cubic perovskite KNbO₃
functional: r²SCAN+rVV10
formation energy from the elements: -2.8 eV per atom
measured: KNbO3 (orthorhombic perovskite, Amm2): formation enthalpy = -1336 kJ/mol (powder, 298 K, oxide melt solution calorimetry with thermochemical cycle)

Fe₂TiO₄ (No. 74)
functional: PBE0
lattice constant a: 5.862 Å
unit-cell edge length b: 5.951 Å
lattice parameter c: 8.882 Å

A15 Mo3Si (Pm-3n)
functional: rVV10
formation energy from the elements: -0.2 eV per atom
measured: formation enthalpy = -27.82 kcal/mol (298 K)

HgCr2S4 (Fd-3m)
functional: vdW-DF2
lattice constant a: 10.621 Å
measured: a = 10.256 Å (normal cubic spinel, 300 K, powder XRD)

galaxite (MnAl₂O₄)
functional: SCAN
incompressibility: 202 GPa
measured: bulk modulus = 200 GPa (single crystal, Brillouin scattering)

MnPS₃ (No. 12)
functional: BEEF-vdW
formation energy from the elements: -0.5 eV per atom

rock-salt EuSe (Fm-3m)
functional: vdW-DF3-opt2
G_iso: 35.0 GPa
orientation-averaged Young's modulus: 85.0 GPa
effective isotropic Poisson ratio: 0.214
elastic stiffness c11: 135 GPa
elastic stiffness c12: 6.7 GPa
elastic stiffness c13: 6.7 GPa
measured: C11 = 116 GPa (cubic, 77 K), C12 = 12 GPa (cubic, 77 K)

ZrIrSn (No. 190)
functional: optB86b-vdW
volume: 19 Å^3/atom
measured: ZrIrSn (P-62m): volume = 18.88 Å³/atom (diffraction)

rhombohedral Sm
functional: revPBE+D3
longitudinal sound speed c_l: 3.03 km/s
transverse sound velocity: 1.79 km/s
Debye temperature: 185 K
measured: longitudinal speed of sound = 2.89 km/s, transverse speed of sound = 1.64 km/s, Debye temperature = 166 K (rhombohedral, low-temperature value)

Au
functional: PBEsol
incompressibility: 176 GPa
measured: bulk modulus = 169 GPa (298 K)

Ba₈Sn₄S₁₅ (No. 29)
functional: PBE
lattice constant a: 29.037 Å
unit-cell edge length b: 8.688 Å
lattice parameter c: 25.628 Å

rock-salt BaS (No. 225), on the r2SCAN+rVV10 structure
functional: AFQMC, under hydrostatic pressure
remark: in a supercell of 8 atoms, carried to the infinite crystal by the RPA
incompressibility: 46 GPa
measured: bulk modulus = 55.6 GPa